Simulation summary

monoclinic TlPu3F10 (C2/m) by r²SCAN -> calculated smallest direct gap 0.77 eV, calculated band gap including spin-orbit coupling 0.64 eV
orthorhombic Sr3WN4 (Pmn2_1) by HSE06 -> calculated smallest direct gap 3.26 eV, calculated band gap including spin-orbit coupling 3.13 eV, calculated direct band gap with SOC 3.25 eV
tetragonal NaLi2AsSe4 (I-42m) by HSE06 -> calculated smallest direct gap 1.76 eV, calculated band gap including spin-orbit coupling 1.73 eV
HgCdS2 (R3m) by GW (G0W0 from r2SCAN) -> calculated smallest direct gap 1.12 eV, VBM quasiparticle weight Z 0.72, Z_CBM 0.76, calculated band gap including spin-orbit coupling 1.09 eV, calculated direct band gap with SOC 1.09 eV
rhombohedral FrGdTe2 (R-3m) by r2SCAN+rVV10 -> calculated smallest direct gap 1.67 eV, calculated band gap including spin-orbit coupling 1.32 eV
Ba3SnTa2O9 (P-3m1) by HSE06 -> calculated smallest direct gap 2.61 eV, calculated band gap including spin-orbit coupling 2.50 eV, calculated direct band gap with SOC 2.53 eV
Rb4GaCl5 (I4) by HSE06 -> calculated smallest direct gap 4.82 eV, calculated band gap including spin-orbit coupling 4.79 eV
cubic NaTl3F6 (Fm-3m) by r²SCAN -> calculated smallest direct gap 4.05 eV, calculated band gap including spin-orbit coupling 3.98 eV
tetragonal Sr2FeO3F (P4/nmm) by HSE06 -> calculated smallest direct gap 3.89 eV
triclinic PtC4O2N2H10Cl2 (P-1) by HSE06 -> calculated smallest direct gap 4.33 eV, calculated band gap including spin-orbit coupling 4.04 eV, calculated direct band gap with SOC 4.07 eV
triclinic YBi2MnO6 (P1) by HSE06 -> calculated smallest direct gap 3.32 eV, calculated band gap including spin-orbit coupling 3.04 eV
Li3Cr2NpS6 (C2/m) by r²SCAN -> calculated smallest direct gap 0.67 eV, calculated band gap including spin-orbit coupling 0.47 eV
monoclinic CuMg4Al9Si9O36 (P2) by r²SCAN -> calculated smallest direct gap 2.61 eV
orthorhombic CuPtO2 (Pmna) by HSE06 -> calculated smallest direct gap 2.85 eV, calculated band gap including spin-orbit coupling 2.37 eV
rhombohedral BaNb2O3(PO4)2 (R-3c) by GW (G0W0 from r2SCAN) -> calculated smallest direct gap 5.04 eV, VBM quasiparticle weight Z 0.77, Z_CBM 0.78, calculated band gap including spin-orbit coupling 5.01 eV, calculated direct band gap with SOC 5.01 eV [experimental value: BaNb2O3(PO4)2 (R-3m): band gap = 3.55 eV (powder, UV/Vis spectroscopy)]
orthorhombic Ba2SmInS5 (Cmc2_1) by HSE06 (remark: 4f levels left out) -> calculated smallest direct gap 2.62 eV
rhombohedral CsPF6 (R-3) by HSE06 -> calculated smallest direct gap 10.01 eV, calculated band gap including spin-orbit coupling 9.99 eV
beta-SiBr4 by HSE06 -> calculated smallest direct gap 5.44 eV, calculated band gap including spin-orbit coupling 5.31 eV
Ag5(PO4)Se (P4/nmm) by GW (G0W0 from r2SCAN) -> calculated smallest direct gap 1.83 eV, VBM quasiparticle weight Z 0.76, Z_CBM 0.79, calculated band gap including spin-orbit coupling 1.52 eV, calculated direct band gap with SOC 1.79 eV
PbAt2 (R-3m) by r2SCAN+rVV10 -> calculated smallest direct gap 1.86 eV, calculated band gap including spin-orbit coupling 0.63 eV, calculated direct band gap with SOC 0.63 eV
K2ZnPb (Cmcm) by HSE06 -> calculated smallest direct gap 0.80 eV, calculated band gap including spin-orbit coupling 0.58 eV, calculated direct band gap with SOC 0.90 eV
C3H6LiO7P (P-1) by HSE06 -> calculated smallest direct gap 4.77 eV, calculated band gap including spin-orbit coupling 4.71 eV
Bi6UO12 (R-3) by r²SCAN -> calculated smallest direct gap 1.94 eV, calculated band gap including spin-orbit coupling 1.70 eV
tetragonal Mg2ZnN2 (I4/mmm) by HSE06 -> calculated smallest direct gap 1.44 eV, calculated band gap including spin-orbit coupling 1.32 eV